Simulation summary

## A7 P
PBEsol results
remark: without LO-TO splitting
highest optical phonon frequency at Γ: 344 cm^-1
measured: P (orthorhombic A17 black phosphorus, Cmce): highest zone-centre phonon 467 cm⁻¹ (Raman)

## OP2Zr2 in C2/m, no. 12, -2% biaxial strain parallel to (100)
PBEsol results
remark: without LO-TO splitting
highest optical phonon frequency at Γ: 599 cm^-1

## post-perovskite MgGeO3 in Cmcm, -2% biaxial strain in the (010) plane
SCAN results
strain energy per atom: 12.72 meV atom⁻¹
average in-plane normal stress (+ tensile, − compressive): -10.91 GPa

## Au6In in P4/mmm, no. 123, using the Au6Ag cell parameters
SOGGA results
density of electronic states g(E) within roughly 0.2 eV on either side of the Fermi level: 0.301 states/eV per atom